Calculated properties

Within r²SCAN, Au₇K₄Ge₂ [R-3m] is found to have a Fermi velocity of 5.27 10⁵ m/s.

Cs2HfS3 [Cmcm] was studied in GW (G0W0 from r²SCAN), where its calculated Eg equals 3.63 eV.

Within r²SCAN+rVV10, Zr₂HS₃Br₃ [Cm] is found to have a calculated density of 3.84 g/cm^3, an energy relative to the most stable decomposition products of 11 meV atom⁻¹ and an atomisation energy per atom of 4.53 eV per atom.

Within r²SCAN+rVV10, TiThCl₈ [C2] is found to have a volume of 28.2 Å³/atom.

Within r²SCAN, ThAuN [P4/nmm] is found to have a net magnetic moment μ of 0.00 Bohr magnetons per atom.

BaAgP [P63/mmc] was studied in r²SCAN with spin-orbit coupling, where its Eg (r2SCAN+SOC) equals 0.39 eV and its topological gap Δ_topo at the r2SCAN level equals 0.00 eV.

Within r²SCAN+rVV10, Cu3SeS2 [Cmcm] is found to have a heat of formation of -0.19 eV per atom.

Within PBE, LaPt3 [Pm-3m] (compare: elements) is found to have a PBE-optimized volume of 19.00 Å³/atom and a GGA-PBE formation energy E_form of -0.825 eV per atom. As measured, it has a volume of 16.91 Å³/atom (diffraction).

BiMg [P4/nmm] was studied in r²SCAN, where its fraction of incident solar radiation absorbed by a flat surface equals 33 %, its plasmonic figure of merit −ε′/ε″ at 250 nm equals 1.50, its optical reflectivity at a wavelength of 250 nm equals 71 %, its light transmittance τv of a layer of thickness 10 nm under daylight illumination equals 22 %, its reflectivity difference ΔR between polarisations at λ = 250 nm equals 4 points and its intermediate principal plasma energy normalized to the largest equals 1.

In₂SrP₂ [P6₃/mmc] was studied in r²SCAN+rVV10, where its volume equals 26.1 Å³/atom. Measurements on it find a volume of 25.86 Å³/atom (90 K, diffraction).

Within r²SCAN, averaged at 300 K, CaPbI4 [Pmma] is found to have an average effective mass of holes of 0.90 m_0.

Within PBE0, LuRbF₄ [Cmcm] is found to have a calculated smallest direct gap of 8.96 eV and a calculated density of 4.52 g/cm^3.

Within PBEsol, Al₄Sc₅Ca₃ [P4/mmm] is found to have a lowest optical phonon frequency ω_opt(Γ) of 54 cm⁻¹, a maximum zone-center phonon frequency without the nonanalytic correction of 285 cm⁻¹ and a ν(Ca) for oscillation in unison with its own images of 98 cm⁻¹.

Within r²SCAN, SnPb₂F₆ [P2/c] is found to have a calculated density of 7.04 g/cm^3, an energy relative to the most stable decomposition products of -7 meV atom⁻¹ and an atomisation energy per atom of 4.09 eV per atom.

BaH₂ (barium dihydride) [P4₂/mnm] was studied in r²SCAN+rVV10, where its calculated density equals 3.12 g/cm^3, its energy relative to the most stable decomposition products equals 206 meV atom⁻¹ and its atomisation energy per atom equals 2.75 eV per atom. Experimentally, BaH2 (Pnma) has a density of 4.21 g/cm³ (298 K).

Within r²SCAN's bands fitted to HSE06's (with spin-orbit coupling), SnRbSiH [P3m1] (temperature: 300, bands: hse06, carriers: electrons, doping: 19) is found to have a band gap used in the calculation (HSE06 with spin-orbit coupling) of 1.47 eV.